| crystal | symmetry | system | theory | remark | result | expt. |
|---|---|---|---|---|---|---|
| monoclinic ordered GeSe0.75Te0.25 | Pm | - | r²SCAN+rVV10 | - | hole effective mass m_h* harmonically averaged over directions 0.363 m₀ | - |
| monoclinic C6H3F3 | C2/c | under an applied pressure of 2 GPa | HSE06+D3 | - | computed energy band gap 5.46 eV | - |
| Sc6PSb5 | C2/m | - | DFT (r2SCAN) | - | DOS within ~0.4 eV of E_F 0.174 states/eV per atom | - |
| rhombohedral Ga2Al5As4Bi3 | R3m | using the Ga2Al5P4Bi3 cell parameters | DFT (r2SCAN) | - | average nearest-neighbor distance 2.485 Å; mean As-site bond distance (CN = 4) 2.469 Å | - |
| Li2PdS2 | Cmc21 | - | vdW-DF-C09 | - | mean atomic volume 15.9 Å^3/atom | - |
| triclinic Mg2Zn3Se2O3 | P1 | - | MACE-MPA-0 (machine-learned potential) | - | Hill-averaged shear modulus G_H 27.72 GPa; Young's modulus (Voigt–Reuss–Hill average) 74.38 GPa; ν_VRH 0.342; polycrystalline longitudinal sound velocity 5.007 km s⁻¹; aggregate shear-wave velocity V_S 2.455 km s⁻¹; Θ_D (elastic) 323.9 K | - |
| rhombohedral ordered In2.5Al0.5As0.5P3.5 | R3m | - | DFT (r2SCAN) | - | DOS within ~0.4 eV of E_F 0.140 states/eV per atom | - |
| T′-La2CuO4 | - | (100) in-plane biaxial strain of -0.8% | DFT (r2SCAN) | - | DOS within ~0.2 eV of E_F 0.110 states/eV per atom; strain energy 1.324 meV atom⁻¹; average in-plane stress (tensile positive) -1.696 GPa | - |
| tetragonal ordered AlAs0.875Sb0.125 | I-42m | - | hybrid DFT (HSE06) | - | computed minimum direct energy gap 1.938 eV | - |
| cubic Ni2GeS4 | Fd-3m | (001) in-plane biaxial strain of +3% | r²SCAN+SOC | doubtful | strain energy 5.745 meV atom⁻¹ | - |
| monoclinic InGa6P4Sb3 | Cm | uniaxial strain ε = +1.5% along [010] | hybrid DFT (HSE06) | - | computed minimum direct energy gap 0.813 eV; median optical transition energy E_med 4.251 eV | - |
| rhombohedral Sn3Cd2SeTe4 | R3m | - | PET-MAD-S 1.6 (machine-learned potential) | without LO-TO splitting | maximum zone-center phonon frequency (no LO-TO splitting) 134 cm⁻¹ | - |
| tetragonal MgPd5Zn2 | I4/mmm | - | DFT (PBEsol) | - | DOS within ~0.2 eV of E_F 0.184 states/eV per atom; Hill-averaged shear modulus G_H 57.89 GPa; Young's modulus (Voigt–Reuss–Hill average) 154.7 GPa; C11 233.9 GPa; C12 93.90 GPa; C13 144.4 GPa | - |
| Al3B5N5As3 | P3m1 | - | DFT (PBEsol) | - | ΔH_f -0.32 eV/atom | - |
| tetragonal ordered BaSn0.5Ge0.5O3 | P4/mmm | - | rigid-ion Morse (force field) | without LO-TO splitting | maximum zone-center phonon frequency (no LO-TO splitting) 708 cm⁻¹ | - |
| ilmenite-type ZnGeO3 | R-3 | +4.5% shear strain between [1-100] and [0001] | DFT (r2SCAN) | doubtful | hole effective mass m_h* harmonically averaged over directions 2.479 m₀ | - |
| trigonal Ga2B2N3As | P3m1 | under an applied pressure of 6 GPa | r²SCAN+rVV10 | - | 589 nm reflectivity 68.27 %; real refractive index (589 nm) 0.962; k (589 nm) 2.877; real refractive index (193 nm) 1.391; k (193 nm) 1.868 | - |
| Pb4SrTe5 | R-3m | -1.6% biaxial strain in the (0001) plane | hybrid DFT (HSE06) | - | computed energy band gap 1.48 eV | - |
| monoclinic C6H3Cl3 | C2/c | - | PET-OMAD-S+D3(BJ) (machine-learned potential) | - | mean atomic volume 13.8 Å^3/atom | - |
| triclinic C16H24Cl2N2O4 | P-1 | (001) in-plane biaxial strain of +2% | HSE06+D3 | doubtful: two programs disagree under rVV10 | cell parameter along the c axis 10.12 Å | C16H24Cl2N2O4 (P-1): a = 5.124, b = 8.706, c = 10.451 Å (on the paper's own axes) |
| monoclinic Zr3Ta5N6 | C2/m | - | DFT (PBEsol) | - | mean atomic volume 12.3 Å^3/atom | - |
| monoclinic Ir2Ga5 | C2/c | uniaxial strain ε = -3% along [010] | HSE03 | - | mean atomic volume 16.0 Å^3/atom | - |
| Nb5WCo4 | P4/mmm | -0.75% uniaxial strain along [001] | SOGGA | - | computed energy band gap 0.00 eV | - |
| tetragonal CrPt7 | I4/mmm | uniaxial strain ε = +1.5% along [001] | DFT (r2SCAN) | - | lattice parameter a 3.897 Å; cell parameter along the c axis 15.96 Å; density ρ 19.43 g/cm3; average nearest-neighbor distance 2.747 Å; shortest Cr–X distance (X in the first shell) 2.743 Å; distance from Cr to its farthest first-shell neighbor 2.756 Å | - |
| NiPbH6 | R-3m | - | RPA@r²SCAN | - | ΔH_f 0.30 eV/atom | - |
| rhombohedral Sc3Ti5N8 | R-3m | uniaxial strain ε = +1% along [1-100] | N12 | - | DOS within ~0.4 eV of E_F 0.385 states/eV per atom | - |
| Fe3Au5 | Cmmm | - | DFT (PBEsol) | - | DOS within ~0.2 eV of E_F 1.040 states/eV per atom; electron spin polarization in an energy window around E_F -75.51 %; largest local spin magnetic moment μ_spin 2.936 μ_B | - |
| AlCo3Ag | R3m | - | MACE-MPA-0 (machine-learned potential) | - | incompressibility 143 GPa | - |
| AuAg4CuSn4 | Pm | -1% biaxial strain in the (001) plane | DFT (PBEsol) | - | lattice parameter a 5.862 Å; b 4.576 Å; cell parameter along the c axis 7.722 Å; density ρ 9.411 g/cm3; average nearest-neighbor distance 2.761 Å; shortest Au–X distance (X in the first shell) 2.767 Å | - |
| monoclinic NbHfPt2S8 | C2/m | - | hybrid DFT (HSE06) | doubtful: it includes the strain energy of another functional's geometry | ΔH_f -0.91 eV/atom | - |
| Ba3SiS4O | R3m | at 1.5 GPa | hybrid DFT (HSE06) | - | lattice parameter a 9.177 Å; cell parameter along the c axis 10.03 Å; density ρ 3.980 g/cm3; average nearest-neighbor distance 2.325 Å; shortest S–X distance (X in the first shell) 2.118 Å; distance from S to its farthest first-shell neighbor 3.510 Å | - |
| orthorhombic Fr4AuBr3 | Cmmm | - | PET-MAD-S 1.6+D3(BJ) (machine-learned potential) | doubtful: it relaxed to a cell whose proportions differ from the given one's by over 8% | incompressibility 13 GPa | - |